| formula | space group | system | observed | method | remark | atomic volume [A^3/atom] |
|---|---|---|---|---|---|---|
| Lu3H3I2ClBr3 | Cm | - | - | rVV10 | - | 22.8 |
| Zr2Co2Ag | Immm | +1.5% (001) biaxial strain | - | DFT (PBEsol) | - | 16.2 |
| Rb2PdF3Br | Amm2 | - | - | PET-MAD-S 1.6+D3(BJ) (machine-learned potential) | doubtful: it relaxed to a cell whose proportions differ from the given one's by over 8% | 21.7 |
| Nb2Ni3Co | R-3m | under 10 GPa pressure | - | HSE06 hybrid DFT | - | 12.1 |
| SrCa4CdS6 | C2/m | - | - | PET-OMAD-S (machine-learned potential) | - | 22.6 |
| MgZn2S3 | P3m1 | - | - | PET-OMAD-S (machine-learned potential) | - | 20.3 |
| Hf4GaC2Se | P-6m2 | - | - | r²SCAN+rVV10 | - | 15.9 |
| HfPt2O6 | P-31m | - | - | AM05 | - | 11.3 |
| GaAlP2 | P-4m2 | - | - | GFN1-xTB (tight binding) | - | 21.9 |
| Hf2Ti2CN3 | P3m1 | - | - | optB88-vdW | - | 10.9 |
| Ti3LiAl2 | Cmmm | - | - | DFT-LDA | - | 15.2 |
| Ca2TaO3 | C2/m | - | - | r2SCAN meta-GGA | - | 12.2 |
| Mn2Bi | P4/nmm | - | - | r2SCAN meta-GGA | not the ground state; doubtful | 20.2 |
| AlBAs2 | Pmn2_1 | - | - | DFT (PBEsol) | - | 17.8 |
| MgZnS2 | Pmmn | - | - | r2SCAN meta-GGA | - | 16.9 |
| BaSrTlTaO6 | F-43m | - | - | HSEsol | - | 14.2 |
| KAlSe2 | I4/mcm | - | - | PET-OMAD-S (machine-learned potential) | - | 25.3 |
| PtAu | P4/mmm | (3+3) SL | - | EAM (force field) | - | 16.1 |
| La3CoSn | Pm-3m | - | - | DFT-LDA | - | 28.1 |
| YZr2Rh | P4mm | - | - | MACE-MPA-0 (machine-learned potential) | - | 22.3 |
| tantalum pentoxide | Cmmm | - | Ta2O5 (Pmmm): volume = 12.73 Å³/atom (diffraction) | PBEsol+D3(BJ)-ATM | - | 13.7 |
| rock-salt lead telluride | - | - | volume = 33.90 Å³/atom (diffraction) | PET-OMat-S (machine-learned potential) | - | 35.5 |
| AuCu | Pmma | - | AuCu (P4/mmm): volume = 14.39 Å³/atom (diffraction) | DFT (PBEsol) | - | 14.2 |
| WMoSe4 | Cm | - | - | PET-OMAD-S+D3(BJ) (machine-learned potential) | - | 18.7 |